Simulation summary

r2SCAN+D3(BJ) gives Be4I5Br3 (P1) (-1% biaxial strain in the (001) plane) a lattice constant a of 6.852 Å, a unit cell dimension b of 6.875 Å, a c of 8.395 Å, a crystal density of 3.982 g/cm³, an average nearest-neighbour interatomic distance of 2.285 Å and a shortest center-to-vertex distance in the Br coordination polyhedron of 2.191 Å. PBEsol predicts that monoclinic Ti2NbMoO8 (Pm) has a degree of spin polarisation around E_F of 11.04 %. WC gives tetragonal RuNiGe2 (P4/mmm) (+3% biaxial strain in the (001) plane) a mean atomic volume of 14 Å^3/atom. PBE+D3(BJ) gives V2O5 (P-1) a mean atomic volume of 13 Å^3/atom. Experimentally, V2O5 (Pmmn) has a volume of 12.65 Å³/atom (diffraction). PET-MAD-S 1.6 (machine-learned potential) gives a 2D slab of Ti3Se5S (+1.5% biaxial strain in its plane) an E_strained − E_unstrained of 4.234 meV atom⁻¹ and an avg. in-plane σ_2D (tension > 0) of 1.233 N/m. GFN1-xTB (tight binding) predicts that hexagonal close-packed ruthenium (+1.12% shear strain between [0001] and [1-100]) has a lowest zone-centre optic mode frequency (negative when imaginary) of 157.7 1/cm. SCAN gives Ta6CN5 (P2/m) a computed band-gap energy of 0.0 eV. PET-MAD-S 1.6 (machine-learned potential) predicts that NbPSe (Immm) (+1% uniaxial strain along [010]) has an E_strained − E_unstrained of 0.800 meV atom⁻¹ and a tension-positive uniaxial stress of 1.430 GPa. SCAN predicts that alpha-manganese telluride has a total magnetic moment per atom of 0.0 μB/atom. PET-OMat-S (machine-learned potential) gives monoclinic Si8C7Ge (Pm) (+0.75% uniaxial strain along [001]) an E_strained − E_unstrained of 0.659 meV atom⁻¹ and a tension-positive uniaxial stress of 2.368 GPa. PBEsol predicts that monoclinic KNaTiO3 (C2/c) (-3% uniaxial strain along [010]) has an E_strained − E_unstrained of 3.956 meV atom⁻¹ and a tension-positive uniaxial stress of -2.810 GPa. PW91 predicts that a sheet of NiO2 (+1.5% biaxial strain in its plane) has a lowest zone-centre optic mode frequency (negative when imaginary) of 470.9 1/cm. revPBE+D3(BJ) predicts that Cd2SSe (P3m1) has a mean atomic volume of 27 Å^3/atom. PET-MAD-S 1.6 (machine-learned potential) predicts that CuZnS2 (P3m1) has a G_VRH of 25.34 GPa, a Hill Young's modulus E_H of 68.60 GPa, an elastic tensor component C11 of 109.8 GPa, an elastic tensor component C12 of 62.73 GPa, an elastic tensor component C13 of 53.94 GPa and an elastic tensor component C33 of 144.2 GPa. HSE06@PBE gives orthorhombic GeSi2O6 (C222) a computed band-gap energy of 6.7 eV. LDA predicts that trigonal HfTiTaN3 (P-3m1) (P-3m1 order with 33% unlike pairs) has a crystal density of 12.22 g/cm³, an average nearest-neighbour interatomic distance of 2.153 Å, a lattice constant a of 3.064 Å and a c of 15.02 Å. vdW-DF-cx predicts that α-calcium has a mean atomic volume of 41 Å^3/atom. Experiment gives it a volume of 43.93 Å³/atom (298 K, diffraction). PBE gives cubic B4P3N (P-43m) an E_f of -0.3 eV per atom. PBE predicts that orthorhombic Rb2S3 (rubidium trisulfide) (Cmc2_1) (remark: without LO-TO splitting) has a top zone-centre optical mode of 449 1/cm. PBEsol gives monoclinic Mg5Zn2O7 (C2/m) a mean atomic volume of 9 Å^3/atom. HSEsol gives a 2D slab of MoS2 (molybdenum disulfide) a computed band-gap energy of 2.2 eV. PBE gives rhombohedral BaFe2HfO6 (R3) (-2% biaxial strain in the (10-10) plane) (remark: doubtful) a hole eff. mass (directional harmonic avg.) of 3.590 m_0. LDA (VWN) gives tetragonal SnCdO2 (P4mm) (on the lattice of SnZnO2) a computed band-gap energy of 0.4 eV. MACE-MPA-0 (machine-learned potential) gives orthorhombic KAuO2 (potassium aurate) (Cmcm) (+2% uniaxial strain along [001], other dimensions held) an E_strained − E_unstrained of 3.914 meV atom⁻¹ and a tension-positive uniaxial stress of 2.990 GPa. LDA gives hexagonal LaAg2 (P6/mmm) (remark: without LO-TO splitting) a top zone-centre optical mode of 160 1/cm. PBE gives rhombohedral Zr2Ta3N5 (R-3m) (at 20 GPa) a density of states N(E) averaged over approximately E_F ± 0.2 eV of 0.366 states/eV per atom. PET-OMAD-S (machine-learned potential) gives orthorhombic ordered In0.5Sc0.5N (Pna2_1) (-2.4% uniaxial strain along [100]) a mean atomic volume of 15 Å^3/atom. PBEsol predicts that tetragonal zirconia (-0.75% uniaxial strain along [110]) has a low-frequency dielectric constant of 47. When unstrained ZrO2 (tetragonal, P42/nmc) is measured, the static permittivity is 26 (ceramic, 298 K, at 100 kHz). r2SCAN gives cubic perovskite barium zirconate (at 4 GPa) (remark: doubtful) an elastic tensor component C11 of 352.7 GPa. r2SCAN predicts that RuCoAl2 (Fm-3m) has a lowest zone-centre optic mode frequency (negative when imaginary) of 236.2 1/cm. PET-OMat-S (machine-learned potential) gives monoclinic Sr4SbNbS8 (C2/m) (remark: without LO-TO splitting) a top zone-centre optical mode of 347 1/cm. HSE06@PBE gives HfZrO4 (Pc) (-1% biaxial strain in the (100) plane) a computed band-gap energy of 5.8 eV.